First-principles data

MS0 predicts that TaAl (space group Cmcm) has a density of states N(E) averaged over approximately EF ± 0.2 eV of 0.446 states/eV per atom and a Fermi velocity averaged over the Fermi surface of 5.218 10⁵ m/s. rSCAN gives MgTi2C (space group R3m, no. 160) a density of states N(E) averaged over approximately EF ± 0.2 eV of 0.647 states/eV per atom and a Fermi velocity averaged over the Fermi surface of 3.004 10⁵ m/s. r2SCAN gives BaLa3Pd (space group I4mm) a density of states N(E) averaged over approximately EF ± 0.2 eV of 1.844 states/eV per atom, a directionally averaged bare plasma frequency of 2.525 eV, an in-plane Drude plasma frequency of 2.610 eV, an intraband plasma energy for polarisation parallel to the c axis of 2.345 eV, an orientation-averaged ρλ product of 19.67 10⁻¹⁶ Ω m² and a basal-plane ρλ of 18.50 10⁻¹⁶ Ω m². PBEsol gives Fe3Ni (space group P63/mmc) (remark: not the ground state) a density of states N(E) averaged over approximately EF ± 0.2 eV of 1.735 states/eV per atom, a spin polarisation in the vicinity of the Fermi level of 60.08 % and a largest local magnetic moment (spin contribution) of 0.977 Bohr magnetons. HSE06 gives InMg (space group P4/mmm) a density of states N(E) averaged over approximately EF ± 0.2 eV of 0.329 states/eV per atom. LDA gives Cu3Al (space group P63/mmc, no. 194) a density of states N(E) averaged over approximately EF ± 0.2 eV of 0.301 states/eV per atom. PBEsol predicts that NiAs-type AlAs (space group P63/mmc) has a density of states N(E) averaged over approximately EF ± 0.2 eV of 0.207 states/eV per atom, a Fermi velocity averaged over the Fermi surface of 6.626 10⁵ m/s, a directionally averaged bare plasma frequency of 4.011 eV, an in-plane Drude plasma frequency of 3.860 eV, an intraband plasma energy for polarisation parallel to the c axis of 4.296 eV and an orientation-averaged ρλ product of 25.68 10⁻¹⁶ Ω m². r2SCAN+D3(BJ) predicts that Ca2AlN4 (space group I4/mmm, no. 139) (lattice parameters set to Ca2AlO4 values) has a density of states N(E) averaged over approximately EF ± 0.2 eV of 0.727 states/eV per atom. HSE06 predicts that V6RuMo (space group Amm2, no. 38) has a density of states N(E) averaged over approximately EF ± 0.2 eV of 0.836 states/eV per atom. AM05 gives BaRhSi3 (space group I4mm) a density of states N(E) averaged over approximately EF ± 0.2 eV of 0.365 states/eV per atom. WC gives MnRhPtGa (space group F-43m) (on the lattice of MnRhPtAl) a density of states N(E) averaged over approximately EF ± 0.2 eV of 0.552 states/eV per atom, a Fermi velocity averaged over the Fermi surface of 4.220 10⁵ m/s, a spin polarisation in the vicinity of the Fermi level of -16.72 % and a largest local magnetic moment (spin contribution) of 3.686 Bohr magnetons. LDA gives BaY (space group Cmmm, no. 65) a density of states N(E) averaged over approximately EF ± 0.2 eV of 2.155 states/eV per atom and a Fermi velocity averaged over the Fermi surface of 1.846 10⁵ m/s. LDA predicts that HfNbAsP (space group P63mc, no. 186) (lattice parameters set to HfZrAsP values) has a density of states N(E) averaged over approximately EF ± 0.2 eV of 0.491 states/eV per atom. WC gives ZnSiAs2 (space group R3m, no. 160) (under 6 GPa) a density of states N(E) averaged over approximately EF ± 0.2 eV of 0.147 states/eV per atom. WC predicts that CaPdAgSi2 (space group I-4m2, no. 119) has a density of states N(E) averaged over approximately EF ± 0.2 eV of 0.439 states/eV per atom. revTPSS predicts that A15 V3Pt has a density of states N(E) averaged over approximately EF ± 0.2 eV of 1.435 states/eV per atom. TM gives CuTiSn (space group P63mc, no. 186) a density of states N(E) averaged over approximately EF ± 0.2 eV of 0.542 states/eV per atom. rSCAN predicts that Nb2W2VC5 (space group P3m1, no. 156) has a density of states N(E) averaged over approximately EF ± 0.2 eV of 0.571 states/eV per atom. HSE06 gives W2Nb2CN3 (space group Amm2, no. 38) a density of states N(E) averaged over approximately EF ± 0.2 eV of 0.211 states/eV per atom. r2SCAN predicts that Pt (space group R-3m, no. 166) has a density of states N(E) averaged over approximately EF ± 0.2 eV of 1.713 states/eV per atom, a Fermi velocity averaged over the Fermi surface of 3.785 10⁵ m/s, a directionally averaged bare plasma frequency of 7.689 eV, an in-plane Drude plasma frequency of 8.187 eV, an intraband plasma energy for polarisation parallel to the c axis of 6.580 eV and an orientation-averaged ρλ product of 4.375 10⁻¹⁶ Ω m². Experimentally, Pt (Fm-3m) has a plasma energy of 5.15 eV (Drude fit by eye to infrared optical constants) and a plasma energy of 5.1 eV. r2SCAN+SOC predicts that VMo2NbC4 (space group Cmmm, no. 65) has a density of states N(E) averaged over approximately EF ± 0.2 eV of 0.504 states/eV per atom. HSE06 predicts that La2PdCuGe2 (space group P-6m2, no. 187) (under 6 GPa) has a density of states N(E) averaged over approximately EF ± 0.2 eV of 0.443 states/eV per atom. HSE06 gives HfTiZnIn (space group P4mm, no. 99) (under biaxial strain of +2.4% in the (001) plane, other dimensions fixed) a density of states N(E) averaged over approximately EF ± 0.2 eV of 0.802 states/eV per atom, a Fermi velocity averaged over the Fermi surface of 2.971 10⁵ m/s, a strain-induced change in total energy of 15.44 meV per atom and an average in-plane stress (σxx + σyy)/2 (tensile > 0) of 5.187 GPa. rVV10 predicts that cubic perovskite SrFeO3 ((110) biaxial strain, ε = -3%) has a density of states N(E) averaged over approximately EF ± 0.2 eV of 0.243 states/eV per atom, a spin polarisation in the vicinity of the Fermi level of -33.65 %, a largest local magnetic moment (spin contribution) of 2.768 Bohr magnetons, a strain-induced change in total energy of 23.72 meV per atom and an average in-plane stress (σxx + σyy)/2 (tensile > 0) of -11.04 GPa. In experiments on unstrained SrFeO3 (cubic perovskite, Pm-3m), the ordered moment is 2.7 μB (for Fe, spiral order, near-stoichiometric oxygen).